Within r2SCAN, Zr2SnPtS8 [C2/m] is found to have a heat of formation of -1.08 eV per atom. MoSnSi [P3$_{2}$12, #153] was studied in MACE-MPA-0 (machine-learned potential), where its heat of formation equals 0.07 eV per atom. Within r2SCAN, Sc$_{2}$AlN$_{3}$ [P$\bar{3}$m1, #164] (remark: doubtful: it includes the strain energy of another functional's geometry) is found to have a heat of formation of -1.90 eV per atom. Sn$_{2}$GeSi$_{5}$ [Amm2, #38] was studied in PET-OMat-S (machine-learned potential), where its heat of formation equals 0.10 eV per atom. Within PET-OMat-S (machine-learned potential), PdTa$_{2}$S$_{3}$Se$_{3}$ [Cm, #8] (remark: doubtful: it includes the strain energy of another functional's geometry) is found to have a heat of formation of -0.74 eV per atom. Co$_{3}$Ni$_{3}$Sn$_{4}$Te$_{3}$S [Cm, #8] was studied in SevenNet-l3i5 (machine-learned potential), where its heat of formation equals -0.20 eV per atom. Within PBEsol, Hf$_{2}$TiVO$_{8}$ [P$\bar{1}$, #2] is found to have a heat of formation of -3.14 eV per atom. In the lab, SnO (P4/nmm) shows a formation enthalpy of -280.7 kJ/mol (298 K). α-SnO was studied in optB88-vdW, where its heat of formation equals -1.46 eV per atom. When Ge3N4 (phase not stated) is measured, the formation enthalpy is -61.9 kJ/mol (298 K). Within PBE, alpha-Ge$_{3}$N$_{4}$ (remark: doubtful: it includes the strain energy of another functional's geometry) is found to have a heat of formation of 0.00 eV per atom. luzonite AlGa3As4 [P-43m] was studied in PBE, where its heat of formation equals -0.38 eV per atom. Within PET-MAD-S 1.6 (machine-learned potential), a sheet of 1T-TiSe2 [P-3m1] (1 layer) (remark: doubtful: it includes the strain energy of another functional's geometry) is found to have a heat of formation of -1.27 eV per atom. Within PBE, Mg2Cd2ZnHgTe6 [C2] is found to have a heat of formation of -0.50 eV per atom. Within r2SCAN, Pb5Se4Te [R-3m] (remark: doubtful: it includes the strain energy of another functional's geometry) is found to have a heat of formation of -0.65 eV per atom. As measured, SrSi2 (I41/amd) has a formation enthalpy of -120.9 kJ/mol (298 K, Knudsen effusion mass spectrometry and weight loss). Within PBE, SrSi2 [P4332] is found to have a heat of formation of -0.36 eV per atom. In$_{2}$ScGaAl$_{2}$N$_{6}$ [Cm, #8] was studied in PET-OMat-S+D3(BJ) (machine-learned potential), where its heat of formation equals -0.87 eV per atom. Within PBE+D3(BJ), an atomically thin sheet of PbCdI4 [No. 10] (layer number N = 1) is found to have a heat of formation of -0.83 eV per atom.